Calculated properties

Pt4GeSi3 in Pm, +1% uniaxial strain along [100] by DFT-PBEsol → volume 15.3 Å³/atom
K5AgS3 in P-62m by PBE+D4 (remark: doubtful) → hole mass (harmonic mean over directions) 4.449 m_e
MgCd2HgTe4 in Pm, -0.75% uniaxial strain along [010] by SevenNet-0+D3(BJ) (machine-learned potential) → volume 34.4 Å³/atom
ScNbB2 in Pmc2_1 by MS2 (remark: doubtful: it includes the strain energy of another functional's geometry) → formation energy -0.58 eV/atom
SrHg4S5 in R-3m by DFT-r2SCAN → computed band gap 0.00 eV
rock salt cadmium(II) sulfide, started as Pmmn by DFT-PBEsol → volume 19.7 Å³/atom; vs lab value: CdS (F-43m): volume 24.81 Å³/atom (diffraction)
HfWO4 in Cmmm, on the lattice of HfVO4 by DFT-PBEsol → mean distance to the nearest neighbour 1.978 Å, mean distance from the W site to its 6 nearest neighbours 1.987 Å
Cs2SiCl2F4 in I4/mmm by DFT-PBEsol → mean electron effective mass 0.50 m_e
TlGaBi2 in P4/mmm, +1.6% uniaxial strain along [100] by DFT-PBEsol (remark: doubtful) → mean Fermi velocity 6.372 10⁵ m/s, energy relative to the unstrained cell -0.574 meV/atom
Hf4CO3 in Pmmm by DFT (LDA) → density of states within about 0.2 eV of the Fermi level 0.417 states/eV per atom
Na2HPO4 in P21, +1% uniaxial strain along [010] by r²SCAN+rVV10 → computed band gap 5.62 eV
Hg2SSe in P3m1, -2.4% biaxial strain in the (0001) plane by MACE-MPA-0 (machine-learned potential) (remark: without LO-TO splitting) → highest zone-center phonon frequency 230 cm-1
Pb2ZrSnO6 in I4/m by DFT-PBE → volume 14.4 Å³/atom
GeSi2O6 in C222 by DFT-r2SCAN → computed band gap 5.26 eV
InGaPAs in P3m1 by GFN1-xTB (tight binding) → volume 24.6 Å³/atom
LaScBiAlO6 in R3, -3.6% uniaxial strain along [1-100] by HSEsol → computed smallest direct gap 3.770 eV
LiCuClBr in R3m by DFT-r2SCAN → computed band gap 1.77 eV
PtNiGeSi in P2_1, +3% biaxial strain in the (100) plane, other dimensions held by DFT-PBE (remark: doubtful: it includes the strain energy of another functional's geometry) → energy relative to the unstrained cell -8.882 meV/atom
Ni6CuO8 in Fm-3m by PBE+U → net magnetic moment 0.03 μB/atom
W2SSe2Te in Cm by rev-vdW-DF2 → mean electron effective mass 0.49 m_e
Li2TaNbO6 in R3, -1.5% biaxial strain in the (0001) plane by HSE06@PBE → computed smallest direct gap 6.024 eV
NbTiMoN3 in Amm2, +0.8% biaxial strain in the (001) plane by PET-OMat-S (machine-learned potential) → volume 10.4 Å³/atom
MnPtSb in F-43m by DFT-r2SCAN → density of states within about 0.2 eV of the Fermi level 0.298 states/eV per atom, mean Fermi velocity 8.170 10⁵ m/s, spin polarisation near the Fermi level 44.63 %, largest spin moment on one atom 4.029 μB; vs lab value: ordered moment 4.02 μB (half-Heusler, for Mn, spin moment only, XMCD sum rules)
VNbO4 in P-42_1m, no spin by DFT-r2SCAN (remark: doubtful: it includes the strain energy of another functional's geometry) → energy relative to the ferromagnetic start 788.1 meV per V atom